Th6Mn23-type Zr6Fe23 by r2SCAN => volume 14.0 Å³/atom; vs expt.: volume = 13.77 Å³/atom (diffraction)
CaPt3O6 (C2/m) by r2SCAN, quasi-harmonic to first order => mean linear thermal expansion at 300 K by r2SCAN 6.5 10⁻⁶/K, mean linear thermal expansion from 300 to 1000 K by r2SCAN 7.8 10⁻⁶/K, mean Grüneisen parameter at 300 K by r2SCAN 0.77, thermal pressure coefficient at 300 K by r2SCAN 1.67 MPa/K
(02-21)-oriented CoNi surface (R-3m) by r2SCAN => surface energy 2.51 J/m2
Mn2Ru(CN)6 (P-31m) by r2SCAN => energy of formation -0.02 eV/atom
Cs2SnBrCl5 (I4mm), temperature: 300 by r2SCAN => lattice thermal conductivity along c at 300 K by the Boltzmann equation in r2SCAN 0.40 W/(m K)
CdAlSiAs3 (P21) by r2SCAN => shear modulus 37 GPa, Young's modulus 94 GPa
HgCd3Se4 (I-42m) by r2SCAN+rVV10 => volume 28.5 Å³/atom
Zr5Ge3 (P63/mcm) by r2SCAN => energy of formation -0.88 eV/atom
Zn2AsN3 (Cmc21) by r2SCAN+rVV10 => shear modulus 88 GPa, Young's modulus 226 GPa
AlSiS (R-3m) by r2SCAN+rVV10 => bulk modulus 43 GPa
SrPbHf2O6 (Pmn21), temperature: 300 by HSE06 => lattice thermal conductivity along c at 300 K by the Boltzmann equation in HSE06 1.72 W/(m K)
HgIn2Se4 (P-42m), temperature: 300 by r2SCAN+rVV10 => lattice thermal conductivity in its best direction at 300 K by the Boltzmann equation in r2SCAN 2.22 W/(m K), mean lattice thermal conductivity with one isotope of each element at 300 K by the Boltzmann equation in r2SCAN 1.99 W/(m K), share of the heat-carrying phonons' scattering that is by four-phonon collisions at 300 K by the Boltzmann equation in r2SCAN 23.3 %, free path beyond which half of the heat is carried at 300 K by the Boltzmann equation in r2SCAN 24.2 nm, lattice thermal conductivity along a at 300 K by the Boltzmann equation in r2SCAN 2.22 W/(m K), lattice thermal conductivity along b at 300 K by the Boltzmann equation in r2SCAN 2.22 W/(m K)
(110)-oriented Tm4As3S3 surface (P4mm) by r2SCAN => surface energy 0.77 J/m2
La2BeO4 (P21/c) by HSEsol => calculated least direct gap 5.53 eV, density 6.75 g/cm³, energy above competing phases 14 meV/atom
Zn2Ge3O8 (P4332) by r2SCAN => electronic permittivity by r2SCAN 3.68
Rh2Si3Se3 (R-3) by r2SCAN+rVV10 => net moment 0.00 μB/atom
rocksalt NaH by HSE06 with spin-orbit coupling where it matters, at 300 K => density-of-states mass of the holes in HSE06 5.73 mₑ
rutile SnO2 (P42/mnm) by r2SCAN+rVV10 => bulk modulus 213 GPa; vs expt.: bulk modulus = 203 GPa (polycrystal, ultrasonic)
Cu2O3 (Fdd2) by r2SCAN => calculated band gap 0.42 eV
CaYTa2O3N3 (R3), (01-15) surface by r2SCAN => surface energy 1.55 J/m2
Ca3Ag4I10 (P-1) by r2SCAN => bulk modulus 12 GPa
(100)-oriented YReB2 surface (Pnma) by r2SCAN => surface energy 2.60 J/m2
PtAlGe (F-43m) by PBEsol => energy of formation -0.66 eV/atom
CdIn2SiP4 (I-42m) by r2SCAN => net moment 0.00 μB/atom
MnFeNi6 (I4/mmm) by phonons alone in PBEsol, with the spins held in order, at 300 K => phonon-limited mean free path of electrons at 300 K 42.6 nm, phonon-limited resistivity at 300 K 3.63 μΩ cm
ZnO (Cmc21), temperature: 300 by Boltzmann equation in PET-MAD, on a structure that the potential relaxed and DFT didn't => share of the lattice thermal conductivity that is tunnelling between modes at 300 K by the Boltzmann equation in a learned potential 2.03 %, share of the heat-carrying phonons' scattering that is by four-phonon collisions at 300 K by the Boltzmann equation in a learned potential 11.1 %, free path beyond which half of the heat is carried at 300 K by the Boltzmann equation in a learned potential 71.3 nm, lattice thermal conductivity along a at 300 K by the Boltzmann equation in a learned potential 14.95 W/(m K), lattice thermal conductivity along b at 300 K by the Boltzmann equation in a learned potential 16.70 W/(m K), lattice thermal conductivity along c at 300 K by the Boltzmann equation in a learned potential 13.27 W/(m K); vs expt.: ZnO (P63mc): thermal conductivity = 54 W/(m K) (single crystal, along c, 300 K); ZnO (wurtzite, P63mc): thermal conductivity = 60 W/(m K) (in the basal plane)
Sc2O3 (R-3c), temperature: 300 by r2SCAN => lattice thermal conductivity in its best direction at 300 K by the Boltzmann equation in r2SCAN 15.82 W/(m K), mean lattice thermal conductivity with one isotope of each element at 300 K by the Boltzmann equation in r2SCAN 15.78 W/(m K), share of the heat-carrying phonons' scattering that is by four-phonon collisions at 300 K by the Boltzmann equation in r2SCAN 4.0 %, free path beyond which half of the heat is carried at 300 K by the Boltzmann equation in r2SCAN 51.7 nm, lattice thermal conductivity along a at 300 K by the Boltzmann equation in r2SCAN 15.82 W/(m K), lattice thermal conductivity along b at 300 K by the Boltzmann equation in r2SCAN 15.82 W/(m K); vs expt.: Sc2O3 (Ia-3): thermal conductivity = 16.5 W/(m K) (295 K)
FeTiN2 (R-3m) by r2SCAN => net moment 0.00 μB/atom
LiTiNbO5 (Cmc21) by r2SCAN (remark: without LO-TO splitting) => top optical phonon 817 cm-1
CsTi6Ge2Si4Te6 (Fmmm) by r2SCAN => phonon-limited resistivity at 300 K along the best direction in r2SCAN 16.19 μΩ cm, ratio of the highest to the lowest resistivity by direction in r2SCAN 392.49, phonon-limited resistivity at 77 K by Ziman's formula in r2SCAN 2.75 μΩ cm, rise of the phonon-limited resistivity with temperature at 300 K in r2SCAN 0.396 % per K, Drude lifetime of the electrons at 300 K in r2SCAN 25.1 fs, plasma energy in r2SCAN 2.78 eV
W3B2 (Immm) by PBEsol => energy of formation -0.25 eV/atom
CrO2 (I4/m) by r2SCAN => width of the clear window above the lowest plasmon 0.00 eV, width of the hyperbolic range of photon energy 0.00 eV, chroma C* 15, lightness L* 37, redness a* -6, yellowness b* -14